1. AuGaGeSe<sub>4</sub> (space group I-4, No. 82): r2SCAN computed band-gap energy 1.05 eV
2. Al<sub>2</sub>B<sub>6</sub>N<sub>5</sub>P<sub>3</sub> (space group P3m1, No. 156), -1% uniaxial strain parallel to [1-100]: HSE06 computed band-gap energy 0.82 eV
3. Rb2NbVS4 (space group P-6m2): r2SCAN0 computed band-gap energy 1.11 eV
4. Au<sub>2</sub>Ag<sub>2</sub>Sn<sub>3</sub> (space group Amm2, No. 38): HSE03 computed band-gap energy 0.00 eV
5. Sn5S2Se2Te (space group R3m), on the lattice of Pb5S2Se2Te: HSE06 computed band-gap energy 0.53 eV
6. MnNiSi (space group P63/mmc): HSE06 computed band-gap energy 0.00 eV
7. Mg<sub>3</sub>ZnPb<sub>2</sub>S<sub>4</sub>Se<sub>2</sub> (space group P1, No. 1), under biaxial strain of +1.5% in the (001) plane, other dimensions fixed: PBEsol computed band-gap energy 1.84 eV
8. Fe<sub>2</sub>Mn (space group P-3m1, No. 164): TM computed band-gap energy 0.00 eV
9. SrCa<sub>3</sub>Pt<sub>2</sub>Pd (space group R-3m, No. 166), R-3m configuration, 25% heteroatomic pairs: HSE06 computed band-gap energy 0.00 eV
10. Zn<sub>9</sub>Se<sub>8</sub> (space group Fm-3m, No. 225): r2SCAN computed band-gap energy 0.00 eV
11. C20H10N4O2 (space group P-1), at 3 GPa: M08-SO computed band-gap energy 4.02 eV
12. PbSnS<sub>2</sub> (space group Amm2, No. 38), at the lattice parameters of PbSnSe<sub>2</sub>: optB86b-vdW computed band-gap energy 0.99 eV; vs experiment: unstrained PbSnS2 (Pnma): optical gap 1.05 eV
13. chalcopyrite CdSiP<sub>2</sub>, -2.4% strain along [110], no Poisson relaxation: GW (G₀W₀@r2SCAN) computed band-gap energy 2.01 eV; vs experiment: unstrained CdSiP2 (I-42d): band gap 2.2 eV
14. HfZr<sub>2</sub>S<sub>3</sub>Se<sub>3</sub> (space group R3, No. 146): sX-LDA computed band-gap energy 1.01 eV
15. HfMoSi (space group P-62m, No. 189): PBEsol+DMFT computed band-gap energy 0.00 eV
16. HfTiS2Se2 (space group P2/m), on the lattice of HfZrS2Se2: HSE06+D3(BJ) computed band-gap energy 1.04 eV